DFT results

According to HSE06 hybrid DFT, Rb3RhO4 (space group I4/mmm) has a largest local spin magnetic moment μ_spin of 0.917 μ_B. At the r2SCAN meta-GGA level, CsVAs₂O₇ (space group C2) shows a largest local spin magnetic moment μ_spin of 1.855 μ_B. At the r2SCAN meta-GGA level, Cs2MnF6 (space group P-3m1) shows a largest local spin magnetic moment μ_spin of 2.782 μ_B and a median of the optical transition energies of 12.23 eV. According to GGA-PBEsol, NaGdRuH₆ (space group F4̄3m) has a largest local spin magnetic moment μ_spin of 6.810 μ_B. According to LAK, KCuGaF6 (space group C2) has a largest local spin magnetic moment μ_spin of 0.802 μ_B. According to GGA-PBEsol, hexagonal Gd₂O₂S (+2.25% (112̄0) biaxial strain) has a largest local spin magnetic moment μ_spin of 6.779 μ_B, a total energy per atom referenced to zero strain of 10.17 meV/atom and a mean biaxial stress (tension positive) of 4.440 GPa. Measurements on unstrained Gd2O2S (P-3m1) find an ordered moment of 6.78 μB (powder, for Gd, 1.8 K, magnetisation plateau above 12 T). At the HSE03 level, CrMoN₂ (space group P4/mmm) (under 6 GPa) (remark: doubtful: the run may have ended in a false, metastable or unconverged electronic or spin state) shows a largest local spin magnetic moment μ_spin of 2.743 μ_B. According to WC, VCrO2 (space group R-3m) (spins 120° spiral) has a largest local spin magnetic moment μ_spin of 2.344 μ_B and a relative energy (ferromagnetic start = 0) of -247.6 meV per Cr atom. At the PBEsol+SOC level, SrMnCl₄ (space group P2/m) (up-up-down magnetic order) shows a largest local spin magnetic moment μ_spin of 4.449 μ_B, a highest atom-resolved orbital moment m_L in absolute value of 0.002 μ_B and an energy difference ΔE with respect to the FM-initialised solution of -0.493 meV per Mn atom. At the PBEsol+SOC level, AuCu3-type USn₃ (remark: not the ground state; doubtful) shows a largest local spin magnetic moment μ_spin of 0.866 μ_B. At the r2SCAN meta-GGA level, Cs2Fe3SnF12 (space group R-3m) shows a largest local spin magnetic moment μ_spin of 3.710 μ_B. According to DFT-LDA, Sc₂MnTiO₆ (space group R3) has a largest local spin magnetic moment μ_spin of 4.285 μ_B. According to HSE06+D3, C₄H₈CuN₂O₄ (space group P2₁/c) (under 4 GPa) has a largest local spin magnetic moment μ_spin of 0.710 μ_B. According to r2SCAN meta-GGA, PbMoF6 (space group P312) (+3% uniaxial strain along [0001], other dimensions held) has a largest local spin magnetic moment μ_spin of 1.717 μ_B, a total energy per atom referenced to zero strain of 2.341 meV/atom and an axial stress under uniaxial loading (tensile positive) of 2.128 GPa. According to LDA+U, C₈H₁₂Cl₄N₄O₂V₂ (space group P1̄) (under 0.5 GPa) has a largest local spin magnetic moment μ_spin of 1.010 μ_B. At the PBEsol+SOC level, CsTiS2 (space group R3m) shows a largest local spin magnetic moment μ_spin of 0.734 μ_B and a highest atom-resolved orbital moment m_L in absolute value of 0.009 μ_B. According to EV93, Ba₂LaRuO₆ (space group P1̄) has a largest local spin magnetic moment μ_spin of 2.037 μ_B. When it is measured, the ordered moment is 1.96 μB (powder, for Ru, neutron diffraction). At the PBEsol+SOC level, Ni₂MnGa (space group I4/mmm) shows a largest local spin magnetic moment μ_spin of 3.201 μ_B and a highest atom-resolved orbital moment m_L in absolute value of 0.030 μ_B. In the lab, Ni2MnGa (L2_1, Fm-3m) shows an ordered moment of 3.86 μB (for Mn). At the HSEsol level, Bi₂RuFeO₆ (space group Cm) shows a largest local spin magnetic moment μ_spin of 4.202 μ_B. At the DFT-LDA level, VOF₂ (space group Imm2) (parallel magnetic moments) shows a largest local spin magnetic moment μ_spin of 0.998 μ_B. According to HSE06 hybrid DFT, FeSbO₄ (space group I4₁md) (+2.4% (001) biaxial strain) (remark: doubtful: the result may have an error that comes from the set-up or the analysis) has a largest local spin magnetic moment μ_spin of 4.173 μ_B. According to r2SCAN meta-GGA, GdY₃Ti₄O₁₂ (space group Pm) (remark: not the ground state) has a largest local spin magnetic moment μ_spin of 6.944 μ_B. According to r2SCAN meta-GGA, defect chalcopyrite MnGa₂Se₄ (parallel magnetic moments) has a largest local spin magnetic moment μ_spin of 4.236 μ_B. In the lab, MnGa2Se4 (I-4) shows an ordered moment of 4.8 μB (for Mn, neutron powder diffraction at 4.2 and 3 K). According to EV93, perovskite TlMnF₃ has a largest local spin magnetic moment μ_spin of 4.549 μ_B. As measured, it has an ordered moment of 4.9 μB (for Mn, neutron powder diffraction). At the PBE0 level, ScAgCu₂F₈ (space group I4̄) shows a largest local spin magnetic moment μ_spin of 0.852 μ_B. At the TASK level, NaMnO₂ (space group P1̄) shows a largest local spin magnetic moment μ_spin of 3.793 μ_B. When NaMnO2 (P-1) is measured, the ordered moment is 2.92 μB (for Mn, neutron powder diffraction). At the r2SCAN meta-GGA level, BaCoSe₂O₈ (space group R3̄) (120° spin-spiral state) shows a largest local spin magnetic moment μ_spin of 2.597 μ_B and a ΔE with respect to the parallel-spin start of 1.067 meV per Co atom. According to HSE06 hybrid DFT, Fe6NiPtN2 (space group P4/mmm) (P4/mmm order with 33% unlike pairs) has a largest local spin magnetic moment μ_spin of 3.074 μ_B. At the mTASK level, Cs2LiCrH6 (space group P-3m1) (on the lattice of Rb2LiCrH6) shows a largest local spin magnetic moment μ_spin of 3.277 μ_B. At the AM05+U+SOC level, BiCrI₆ (space group C2) shows a largest local spin magnetic moment μ_spin of 3.431 μ_B and a highest atom-resolved orbital moment m_L in absolute value of 0.099 μ_B. According to GGA-PBE, Mn₁₆AlGe₁₂ (space group Cm) has a largest local spin magnetic moment μ_spin of 2.670 μ_B. According to HSE06 hybrid DFT, rutile VO2 (space group P42/mnm) (-2.4% uniaxial strain along [110]) has a largest local spin magnetic moment μ_spin of 1.028 μ_B.